{"formula": "hexagonal Pd₃Ni₁₃", "sg": "P6̄m2, hexagonal", "case": "under 10 GPa", "xc": "DFT-PBEsol", "cell parameter a [angstrom]": 4.966, "lattice parameter c [angstrom]": 8.095, "theoretical density [g cm⁻³]": 10.40, "average nearest-neighbor distance ⟨d_NN⟩ [angstrom]": 2.433, "shortest Pd–neighbor distance in the first coordination shell [angstrom]": 2.483, "distance from palladium to the furthest atom in its first coordination sphere [angstrom]": 2.529}
{"formula": "tetragonal TiPd₂", "sg": "I4/mmm, tetragonal", "case": "under 15 GPa", "xc": "DFT (r2SCAN)", "cell parameter a [angstrom]": 3.173, "lattice parameter c [angstrom]": 8.485, "theoretical density [g cm⁻³]": 10.14, "average nearest-neighbor distance ⟨d_NN⟩ [angstrom]": 2.615, "shortest Ti–neighbor distance in the first coordination shell [angstrom]": 2.615, "distance from titanium to the furthest atom in its first coordination sphere [angstrom]": 3.173, "measured": "TiPd2 (MoSi2 type, I4/mmm) at ambient pressure: a = 3.24, c = 8.48 Å"}
{"formula": "trigonal IrAgCu₂Al₄", "sg": "P3m1, trigonal", "case": "+0.8% strain applied along the [0001] axis", "xc": "DFT (r2SCAN)", "cell parameter a [angstrom]": 4.190, "lattice parameter c [angstrom]": 7.906, "theoretical density [g cm⁻³]": 7.393, "average nearest-neighbor distance ⟨d_NN⟩ [angstrom]": 2.533, "shortest Cu–neighbor distance in the first coordination shell [angstrom]": 2.509, "distance from copper to the furthest atom in its first coordination sphere [angstrom]": 3.243}
{"formula": "monoclinic Cr₂W₅", "sg": "C2/m, monoclinic", "case": "(010) biaxial strain, ε = -2.4%", "xc": "DFT (r2SCAN)", "cell parameter a [angstrom]": 9.513, "lattice constant b [angstrom]": 3.152, "lattice parameter c [angstrom]": 6.750, "theoretical density [g cm⁻³]": 16.97, "average nearest-neighbor distance ⟨d_NN⟩ [angstrom]": 2.624, "shortest W–neighbor distance in the first coordination shell [angstrom]": 2.612}
{"formula": "trigonal HfZrTaSe₆", "sg": "P3m1, trigonal", "case": "(0001) biaxial strain, ε = +1%", "xc": "r2SCAN+D3(BJ)", "cell parameter a [angstrom]": 3.710, "lattice parameter c [angstrom]": 18.51, "theoretical density [g cm⁻³]": 6.959, "average nearest-neighbor distance ⟨d_NN⟩ [angstrom]": 2.655, "shortest Zr–neighbor distance in the first coordination shell [angstrom]": 2.674, "distance from zirconium to the furthest atom in its first coordination sphere [angstrom]": 2.676}
{"formula": "tetragonal Mg₂Cd₂S₂TeSe", "sg": "P4/mmm, tetragonal", "xc": "DFT (r2SCAN)", "cell parameter a [angstrom]": 5.617, "lattice parameter c [angstrom]": 5.612, "theoretical density [g cm⁻³]": 5.104, "average nearest-neighbor distance ⟨d_NN⟩ [angstrom]": 2.806}
{"formula": "FeCo8", "sg": "I4/mmm", "xc": "DFT-PBEsol", "cell parameter a [angstrom]": 7.380, "lattice parameter c [angstrom]": 3.466, "theoretical density [g cm⁻³]": 9.278, "average nearest-neighbor distance ⟨d_NN⟩ [angstrom]": 2.427, "shortest Co–neighbor distance in the first coordination shell [angstrom]": 2.421, "distance from cobalt to the furthest atom in its first coordination sphere [angstrom]": 2.495}
{"formula": "C14H14N4O6", "sg": "P-1", "case": "+1.5% uniaxial strain along [100]", "xc": "r2SCAN+D3(BJ)", "remark": "doubtful: two programs disagree under rVV10", "cell parameter a [angstrom]": 3.693, "measured": "C14H14N4O6 (P-1): a = 3.671, b = 7.603, c = 12.478 Å (single crystal, 100 K, single-crystal X-ray diffraction, on the paper's own axes)"}